First-principles data

orthorhombic CdZnSiO4 (Imma)
functional: MACE-MPA-0 (machine-learned potential)
formation energy from the elements: -1.9 eV/atom

LiGaCl4, 2D sheet
functional: DFT (PBEsol)
computed Eg (direct): 3.290 eV

tetragonal LiFeF4 (I4_1/amd), P = 7.5 GPa
functional: mBJ
remark: not the ground state; doubtful
hole conductivity effective mass (directional harmonic mean): 2.410 mₑ

orthorhombic RbAuSe (Cmcm), biaxial ε∥ = +0.8%, (100) plane
functional: PET-OMat-S (machine-learned potential)
remark: doubtful: it relaxed to a cell whose proportions differ from the given one's by over 8%
mean atomic volume: 36 Å³ per atom
experiment: unstrained RbAuSe (Cmcm): volume = 31.76 Å³/atom (diffraction)

orthorhombic K3CoNiO4 (Cmcm)
functional: PBE+U
lattice parameter along the a axis: 6.153 angstrom
lattice constant b: 9.095 angstrom
unit cell dimension c: 10.78 angstrom

monoclinic Ta2ZrCN2 (Cm), with the lattice vectors of Ta2NbCN2
functional: PW91
computed Eg: 0.0 eV

tetragonal NaBiPb2O6 (P4mm), with the lattice vectors of NaBiZr2O6
functional: mBJ
average electron effective mass: 0.23 mₑ

Y3TlP4 (Pm-3m)
functional: MS2
electronic density of states near the Fermi level (within about 0.2 eV): 0.190 states/eV per atom

trigonal GeSSe (P3m1)
functional: PBE+D3(BJ)
electronic density of states near the Fermi level (within about 0.2 eV): 0.182 states/eV per atom
polycrystalline shear modulus in the Voigt-Reuss-Hill approximation: 22.10 GPa
Young's modulus (Voigt–Reuss–Hill average): 55.98 GPa
elastic constant C11: 127.5 GPa
elastic constant C12: 46.29 GPa
elastic constant C13: 15.12 GPa

orthorhombic PtFeCoNi (Pmm2)
functional: DFT (PBEsol)
calculated density: 12.82 g/cm³
average nearest-neighbor distance: 2.499 angstrom
lattice parameter along the a axis: 2.610 angstrom
lattice constant b: 3.509 angstrom
unit cell dimension c: 5.213 angstrom
⟨dNN⟩ (Pt site, 12-fold coordination): 2.592 angstrom

monoclinic Zn3CdSn2O8 (Pm), -1.2% [001] uniaxial strain
functional: AM05
hole conductivity effective mass (directional harmonic mean): 1.264 mₑ

TiSn3Se8 (P2/m), +0.75% biaxial strain in the (100) plane
functional: PBE+D3(BJ)
electronic density of states near the Fermi level (within about 0.4 eV): 0.387 states/eV per atom
total energy per atom referenced to zero strain: 0.870 meV per atom
avg. in-plane stress (+ = tension): 0.740 GPa

BaCrSb2 (I4/mmm)
functional: DFT (PBEsol)
electronic density of states near the Fermi level (within about 0.2 eV): 0.730 states/eV per atom
largest on-site spin moment: 3.004 Bohr magnetons

hexagonal MgSnN2 (P-6m2)
functional: DFT-LDA
remark: doubtful
electronic density of states near the Fermi level (within about 0.2 eV): 0.053 states/eV per atom

monoclinic LiCa2V3O9 (C2)
functional: PBE+U
lattice parameter along the a axis: 9.211 angstrom
lattice constant b: 5.439 angstrom
unit cell dimension c: 6.610 angstrom
cell angle beta (conventional cell): 90.10 °

hexagonal GaInO3 (P6_3/mmc)
functional: MACE-MPA-0 (machine-learned potential)
mean atomic volume: 12 Å³ per atom
experiment: volume = 11.42 Å³/atom (diffraction)

rhombohedral MgHgSe2 (R3m)
functional: HSE06@PBE
computed Eg (direct): 1.078 eV

cubic SrTiO3 (Pm-3m), +2% uniaxial strain along [001]
functional: rigid-ion Morse (force field)
total energy per atom referenced to zero strain: 2.418 meV per atom
uniaxial stress (+ tensile, − compressive): 3.142 GPa

Mg2AsI (R3m)
functional: PBEsol+D3
remark: doubtful
hole conductivity effective mass (directional harmonic mean): 0.328 mₑ

Ni2In-type MnNiGe, biaxial ε∥ = -2%, (0001) plane
functional: DFT-LDA
net spin moment: 0.8 μB per atom

tetragonal KMgSb (P4/nmm)
functional: HSE06 hybrid DFT
computed Eg (direct): 1.921 eV

rhombohedral Y2PbSnO6 (R32)
functional: DFT (PBE)
computed Eg (direct): 1.294 eV

orthorhombic Hg4PTe2Br (Pmm2), with the lattice vectors of Cd4PTe2Br
functional: DFT (PBEsol)
remark: doubtful
electronic density of states near the Fermi level (within about 0.2 eV): 0.012 states/eV per atom

K2NiF4-type K2CoF4 (I4/mmm)
functional: DFT (PBEsol)
mean atomic volume: 15 Å³ per atom

CdZn3O4 (P3m1), +1.5% biaxial strain in the (0001) plane, other dimensions held
functional: DFT (PBEsol)
remark: doubtful: the gap is so narrow that the bands may be crossed or inverted
computed Eg (direct): 0.134 eV
experiment: CdZn3O4 (alloy, P63mc): band gap = 2.46 eV (film, near-band-edge luminescence)

tetragonal FeCo2Ni2 (I4/mmm)
functional: DFT (PBEsol)
electronic density of states near the Fermi level (within about 0.2 eV): 1.136 states/eV per atom
electron spin polarization in an energy window around EF: -69.08 %
largest on-site spin moment: 2.569 Bohr magnetons

ScBiSe2Te, sheet
functional: DFT (PBEsol)
remark: doubtful
ionisation energy: 4.8 eV

L11 NiCu (R-3m)
functional: EAM (force field)
mean atomic volume: 11 Å³ per atom

AuTlAsCl (P3m1), at 4 GPa
functional: rev-vdW-DF2
electronic density of states near the Fermi level (within about 0.2 eV): 0.697 states/eV per atom

orthorhombic B3P2Sb (Imm2)
functional: DFT (PBEsol)
remark: doubtful: it includes the strain energy of another functional's geometry
formation energy from the elements: -0.1 eV/atom

monoclinic Ta5SbAs3 (Cm), biaxial ε∥ = -1%, (001) plane
functional: DFT (PBEsol)
lattice parameter along the a axis: 13.83 angstrom
lattice constant b: 3.371 angstrom
unit cell dimension c: 9.723 angstrom
calculated density: 12.62 g/cm³
average nearest-neighbor distance: 2.644 angstrom
minimum first-shell distance around As: 2.588 angstrom

c-BN, -1.2% [110] uniaxial strain
functional: DFT (PBE)
static k value: 7
experiment: unstrained BN (zincblende, F-43m): static permittivity = 7.1